According to SevenNet-l3i5 (machine-learned potential), barium iron iodide (Ba2FeI6) (space group #225) has a volume per atom of 37.7 A^3/atom. At the Stillinger-Weber (force field) level, cadmium zinc sulfide (CdZn2S3) (space group #156) (under biaxial strain of +2.4% in the (0001) plane) shows a volume per atom of 21.9 A^3/atom. According to DFT (PBEsol), CaHfAs2 (space group R-3m) (+1% biaxial strain in the (0001) plane) has a volume per atom of 22.3 A^3/atom. At the DFT (PBE) level, beta-Sn (under biaxial strain of +3% in the (001) plane) shows a volume per atom of 29.6 A^3/atom. In experiments on unstrained Sn (I41/amd), the volume is 27.06 Å³/atom (298 K, diffraction). According to PET-OMat-S (machine-learned potential), vanadium titanium germanide (V3Ti2Ge3) (space group #193) has a volume per atom of 15.0 A^3/atom. According to DFT (PBE), Ni2GeSi (space group Pmc21) has a volume per atom of 13.0 A^3/atom. At the DFT (PBE) level, lonsdaleite (C) (space group P63/mmc) (+1.6% biaxial strain in the (0001) plane) shows a volume per atom of 5.9 A^3/atom. In the lab, unstrained C (P63/mmc) shows a volume of 5.56 Å³/atom (diffraction). According to PET-OMAD-S (machine-learned potential), SiO2 (space group #70) has a volume per atom of 13.9 A^3/atom. Experiment gives SiO2 (P3121) a volume of 12.56 Å³/atom (diffraction). At the SevenNet-l3i5 (machine-learned potential) level, SiNb2N3 (space group #164) (under biaxial strain of -2.4% in the (0001) plane) shows a volume per atom of 9.4 A^3/atom. At the PET-OMAD-S (machine-learned potential) level, GeSi5 (space group #8) (under biaxial strain of +1.2% in the (001) plane) shows a volume per atom of 22.3 A^3/atom. At the DFT (PBE) level, antiperovskite MgCCo3 (space group Pm-3m) (spins alternating (111) planes) shows a volume per atom of 10.7 A^3/atom. According to DFT (PBEsol), CsSnIBr2 (space group P4/mmm) has a volume per atom of 41.3 A^3/atom.